First-principles data

GGA-PBE run on Ge2MgO7Sr2 (P-421m), -0.5% axial strain in the [001] direction finished: m_e* = 0.40 m0
PBE+D3(BJ) run on SSeSn (P63mc), (0001) biaxial strain, ε_∥ = +1.5%, ε_⊥ = 0 finished: ⟨d_NN⟩ = 2.660 Å, minimum first-shell distance around S = 2.634 Å, maximum first-shell bond length around sulfur = 2.634 Å
GGA-PBEsol run on CrSe2V (C2/m) finished: net magnetization = 0.00 μ_B/atom
GGA-PBE run on B4Mn13Y4 (Cmmm) finished: theoretical E_g sampled on the k-grid (possibly larger than the full-zone gap, set to 0 when less than 0.1 eV) = 0.00 eV
LDA run on Al2FeLa3O9 (P4/mmm), at a pressure of 12 GPa (remark: doubtful: the k-mesh, or the interpolation on it, may be too coarse) finished: net magnetization = 0.17 μ_B/atom
LDA run on PbCdSeTe (R3m), +1.5% uniaxial strain along [11-20] finished: atomic volume = 26.9 Å3/atom
PBE+D3(BJ) run on strontium nitride bromide (R-3m) finished: atomic volume = 24.2 Å3/atom [measured: volume = 24.37 Å³/atom (diffraction)]
GGA-PBE run on Zn6STe5 (Cm), +2% biaxial strain in the (010) plane finished: atomic volume = 28.4 Å3/atom
r²SCAN run on SnSi3C4 (Amm2) finished: E_form = 0.03 eV/atom
GGA-PBE run on ordered Hf0.5Zr0.5O2 (Pc), +1% equibiaxial strain in (010) finished: m_h* (harmonic average over directions) = 1.807 m0
GGA-PBE run on ordered In0.2Al0.8P0.5Sb0.5 (Cm), +4.5% axial strain in the [010] direction finished: m_e* = 0.29 m0
AM05+U run on O8Ti3W (C2/m) finished: near-Fermi-level density of states (DOS, window half-width ≈ 0.4 eV) = 0.412 states/eV per atom, spin polarisation in the vicinity of the Fermi level = 31.46 %, largest atomic spin magnetic moment = 0.714 μ_B
GGA-PBEsol run on AgAl6AuLa2 (P4mm) finished: unit-cell parameter a = 4.338 Å, c-axis length = 10.94 Å, ρ = 6.003 g/cc, ⟨d_NN⟩ = 2.670 Å, minimum first-shell distance around Al = 2.490 Å, maximum first-shell bond length around aluminum = 2.702 Å
GGA-PBEsol run on Ga4N3Sb (Amm2) finished: lowest optical-branch frequency at the BZ center (negative for an imaginary mode) = 59.20 1/cm
GGA-PBEsol run on ZnCrF6 (R-3), on the lattice of ZnPtF6 finished: ⟨d_NN⟩ = 1.859 Å, mean Cr-site bond distance (CN = 6) = 1.835 Å
PBE0 run on In2PAs (P-4m2) finished: theoretical lowest direct bandgap = 1.601 eV